{"compound": "γ-CuI", "method": "DFT-PBEsol", "mean atomic volume [Å^3/atom]": 26, "experimental value": "volume 29.08 Å³/atom (diffraction)"}
{"compound": "NbAl", "space_group": "I4_1/amd", "method": "DFT (LDA)", "mean density of states in a window of roughly ±0.2 eV centred on EF [states/eV per atom]": 0.527, "average vF [10⁵ m/s]": 4.366}
{"compound": "CuAl2", "space_group": "P-3m1", "method": "RPBE", "mean density of states in a window of roughly ±0.2 eV centred on EF [states/eV per atom]": 0.275}
{"compound": "BaAlGeH", "space_group": "P3m1", "system": "-1% biaxial strain in the (0001) plane", "method": "DFT-r2SCAN", "E_strain [meV atom⁻¹]": 2.061, "mean in-plane stress (negative in compression) [GPa]": -1.457}
{"compound": "CdAg2S2", "space_group": "P-3m1", "method": "PET-OMat-S (machine-learned potential)", "mean atomic volume [Å^3/atom]": 20}
{"compound": "cubic KTaO3", "system": "-3.6% biaxial strain in the (001) plane", "method": "rSCAN", "remark": "doubtful", "hole effective mass mh* harmonically averaged over directions [m_e]": 1.451}
{"compound": "rock-salt BaO", "space_group": "Fm-3m", "method": "GW (G₀W₀@PBE)", "calculated smallest direct gap [eV]": 3.118, "experimental value": "smallest direct gap 3.98 eV (NaCl type, single crystal, 2 K, direct gap at X point)"}
{"compound": "hcp Mg", "space_group": "P63/mmc", "system": "at 6 GPa", "method": "DFT-PBEsol", "mean density of states in a window of roughly ±0.2 eV centred on EF [states/eV per atom]": 0.372, "average vF [10⁵ m/s]": 9.714, "direction-averaged Drude plasma frequency [eV]": 7.639, "intraband plasma energy for polarisation parallel to the basal plane [eV]": 7.498, "bare c-axis plasma frequency ωp,c [eV]": 7.914, "directionally averaged resistivity–mean free path product [10⁻¹⁶ Ω m²]": 9.560}